DFT results

When rhombohedral ScGaN2 in R-3m is calculated with GGA-PBE, the static εr is 53.0.
When InVO4 in I41/a (on the lattice of LuVO4) is calculated with GGA-PBEsol, the static εr is 22.9.
We ran GGA-PBEsol on trigonal BaSr2S3 in P-3m1 and found that its static εr is 12.5.
We ran GGA-PBE on trigonal CdBeSSe in P3m1 (remark: doubtful) and found that its static εr is 10.5.
When half-Heusler TaFeSb (-1.5% uniaxial strain along [110]) is calculated with GGA-PBE, the static εr is 36.5.
We ran GGA-PBEsol on tetragonal MgZnO2 in I4_1/amd (+0.5% uniaxial strain along [100]) and found that its static εr is 16.0.
We ran GGA-PBE on trigonal CdZn3S4 in P3m1 (+0.8% uniaxial strain along [0001]) and found that its static εr is 9.6.
When GaAlN2 in P3m1 is calculated with GGA-PBEsol, the static εr is 9.5.
We ran LDA on zinc-blende beryllium selenide and found that its static εr is 7.7.
When trigonal HgBe3S2Se2 in P3m1 is calculated with GGA-PBEsol, the static εr is 10.1.
When trigonal YAl2N3 in P3m1 is calculated with GGA-PBEsol, the static εr is 11.6.
When Cd3ZnS2Se2 in Cmm2 is calculated with GGA-PBEsol (remark: doubtful), the static εr is 10.8.
When rock-salt lithium chloride is calculated with r²SCAN, the static εr is 12.2. In experiments on it, the static permittivity is 11.05 (NaCl type).
When monoclinic ScAl3N4 in Cm is calculated with GGA-PBEsol, the static εr is 10.2. Experimentally, Al0.75Sc0.25N (wurtzite, P63mc) has a static permittivity of 12.5 (film, along c, impedance spectroscopy).
We ran GGA-PBE on Cu2InAlO4 in P-3m1 (on the lattice of Cu2GaAlO4) and found that its static εr is 9.1.
We ran r²SCAN on spinel magnesium orthosilicate and found that its static εr is 7.5. In the lab, Mg2SiO4 (forsterite, Pnma) shows a static permittivity of 6.4 (293 K).
We ran GGA-PBE on Ba2TiSnO6 in Fm-3m and found that its static εr is 36.6.
We ran GGA-PBE on CaCdZnS3 in P3m1 and found that its static εr is 9.5.
When tetragonal lithium hydroxide in P4/nmm (-1.5% uniaxial strain along [100]) is calculated with PBE+D3(BJ), the static εr is 7.2.
We ran GGA-PBE on rock-salt sodium chloride in Fm-3m and found that its static εr is 6.5. When it is measured, the static permittivity is 5.62 (rock-salt).
We ran PBE+D3(BJ) on trigonal W2S3Se in P3m1 (-0.5% biaxial strain in the (0001) plane) and found that its static εr is 12.2.
When tetragonal NaAgCl2 in P4/mmm (+1.6% biaxial strain in the (110) plane) is calculated with GGA-PBEsol, the static εr is 11.0.
When zinc-blende ZnTe is calculated with GGA-PBEsol (remark: doubtful), the static εr is 11.4. When it is measured, the static permittivity is 10.1 (zincblende, single crystal).
We ran GGA-PBE on alpha-lithium aluminate (at 3 GPa) and found that its static εr is 11.5.
When A-type lanthanum oxide is calculated with r²SCAN, the static εr is 26.1. When La2O3 (P-3m1) is measured, the static permittivity is 30 (hexagonal).
We ran GGA-PBE on RbAu in Pm-3m and found that its static εr is 9.9.
When tetragonal Ba2CaTeO6 in I4/m is calculated with LDA, the static εr is 17.2.
We ran GGA-PBEsol on Cd3BeS3Se in R3m and found that its static εr is 9.9.
We ran LDA on rock-salt magnesium sulfide in Fm-3m (+2% biaxial strain in the (001) plane) and found that its static εr is 16.3. As measured, unstrained MgS (rock salt, Fm-3m) has a static permittivity of 11.
We ran GGA-PBEsol on tetragonal PZT 50/50 in P4mm and found that its static εr is 129.4. Experimentally, PbZr0.5Ti0.5O3 (tetragonal perovskite, mainly c-axis oriented, slight rhombohedral content, P4mm) has a static permittivity of 250 (film, along c, 300 K, LCR meter).
When AgTaO3 in Pm-3m is calculated with GGA-PBEsol, the static εr is 620.6. Experimentally, AgTaO3 (R3c) has a static permittivity of 150 (powder, dielectric measurement at 1 MHz).
We ran GGA-PBEsol on hexagonal lithium peroxide in P-62m and found that its static εr is 8.5.